First-principles data

| crystal | space group | system | theory | remark | result | experimental value |
|---|---|---|---|---|---|---|
| Sc$_{2}$SnO$_{5}$ | C2/c | - | DFT-r2SCAN | - | ΔE$_{f}$ -2.92 eV/atom | - |
| Li5Mn2Fe3O10 | C2/c | - | r2SCAN+U | - | ΔE$_{f}$ -2.02 eV/atom | - |
| rubidium carbodiimide (Rb$_{2}$CN$_{2}$) | C2/m | - | r2SCAN+rVV10 | - | shear modulus 10 GPa; Young's modulus (Y) 26 GPa | - |
| rubidium tetrafluoroaluminate (RbAlF$_{4}$) | P4/mbm | - | DFT-HSE06 | - | calculated E$_{g}$ 9.65 eV | - |
| CdZnS2 | P-4m2 | - | DFT-r2SCAN | - | net spin moment 0.00 Bohr magnetons per atom | - |
| Li$_{2}$B | P$\bar{3}$m1 | - | DFT-r2SCAN | - | bulk modulus K 31 GPa | - |
| potassium sulphide (K$_{2}$S) | P6$_{3}$/mmc | - | r2SCAN+rVV10 | - | calculated E$_{g}$ 2.84 eV | - |
| Nd$_{2}$Fe$_{15}$Co$_{2}$ | R$\bar{3}$m | - | DFT-r2SCAN | - | ΔE$_{f}$ 0.05 eV/atom | - |
| BiAlO$_{2}$ | P6$_{3}$/mmc | - | DFT-r2SCAN | - | net spin moment 0.00 Bohr magnetons per atom | - |
| manganese(III) oxychloride (MnOCl) | P2$_{1}$/m | - | DFT-HSE06 | - | calculated E$_{g}$^dir 2.37 eV | - |
| AuCu3-type LaPd$_{3}$(111) surface | - | - | BEEF-vdW, on RPBE's structures | - | BEEF-vdW oxygen adsorption energy E$_{ads}$ 0.10 eV; BEEF-vdW adsorption energy of OOH 2.38 eV; BEEF-vdW adsorption energy of O relative to that of OOH -2.28 eV | - |
| orthorhombic SrPbO3 | Pnma | - | DFT-r2SCAN | - | net spin moment 0.00 Bohr magnetons per atom | - |
| AcSnSe$_{3}$ | P2$_{1}$/c | - | DD-r2SCANH with spin-orbit coupling | - | calculated E$_{g}$ 2.21 eV | - |
| Hf$_{3}$Cu$_{2}$Ge$_{3}$(130) surface | Cmcm | - | RPBE | on (130), with the saddle 0.53 eV below the gas | RPBE activation energy for N$_{2}$ dissociation from the gas phase 0.00 eV | - |
| Mg$_{2}$Rh$_{5}$SiB$_{2}$ | P4/mbm | - | DFT-r2SCAN | - | ΔE$_{f}$ -0.75 eV/atom | - |
| cubic yttria | - | spin-restricted | DFT-r2SCAN | - | mass per unit volume 5.02 g/cm^3; cohesive energy (E$_{coh}$) 7.21 eV/atom | Y2O3 (Ia-3): cohesive energy 7.257 eV per atom (heats of formation); Y2O3 (cubic, Ia-3): density 5.03 g/cm³ (theoretical density) |
| Ni$_{4}$In | I4/m | - | DFT-r2SCAN | - | maximum on-site magnetic moment 0.45 Bohr magnetons; net magnetization 0.30 T; absolute value of the spin polarization at E$_{F}$ 58 %; energy by which FM order is favored over the best competing order 13 meV per magnetic atom | - |
| Zr4AlC2 | Cmcm | dilute Ge solute | DFT-r2SCAN | - | solution energy of Ge on the C site -0.30 eV; enthalpy of solution of Ge substituting for C at the solubility limit 1.68 eV; volume change per Ge atom substituting for C 16.0 Å3 | - |
| ordered Ba$_{0.5}$Ca$_{0.5}$Ga$_{2}$O$_{4}$ | Imm2 | - | DFT-HSE06 | - | calculated E$_{g}$ 4.96 eV | - |
| NiPt$_{2}$ | I4/mmm | - | DFT-r2SCAN | - | mean atomic volume 13.9 Å3/atom | - |
| Ag$_{2}$MgGeS$_{4}$ | I$\bar{4}$ | - | DFT-r2SCAN | - | mass per unit volume 4.10 g/cm^3; decomposition energy ΔE$_{d}$ (compound minus competing phases) 2 meV per atom; cohesive energy (E$_{coh}$) 3.53 eV/atom | - |
| Heusler Pd$_{2}$MnAl | Fm$\bar{3}$m | point defect V$_{Mn}^{0}$ | DFT-r2SCAN | - | ΔM$_{tot}$ per vacancy -4.02 Bohr magnetons | - |
| cubic sodium selenoantimonate | - | - | r2SCAN+rVV10 | - | net spin moment 0.00 Bohr magnetons per atom | - |
| Li$_{2}$SnTeO$_{6}$ | Pnn2 | - | DFT-r2SCAN | - | calculated E$_{g}$ 3.11 eV | band gap 4.0 eV |